NaZnF3 [Pnma] by r2SCAN meta-GGA → heat of formation -2.77 eV/atom; vs measured: formation enthalpy = -2.779 eV/atom (powder, 298 K, quantitative DTA of the reaction NaF + ZnF2)
Rb2SbO(OH)5 [P-1] by r2SCAN meta-GGA → heat of formation -1.43 eV/atom
Cr$_{2}$CoNi$_{6}$ [Fmmm] by r2SCAN meta-GGA → heat of formation 0.07 eV/atom
Cr2B [Fddd] by r2SCAN meta-GGA → heat of formation -0.22 eV/atom